DFT results

r²SCAN+SOC run on C54 TiGe2, +1% biaxial strain in the (010) plane finished: atomic volume = 16.1 A^3/atom; vs observed: unstrained TiGe2 (Fddd): volume 15.97 Å³/atom (diffraction)
HSE06 run on As1 In2 S6 Sb1 Se2 (P1) finished: atomic volume = 29.3 A^3/atom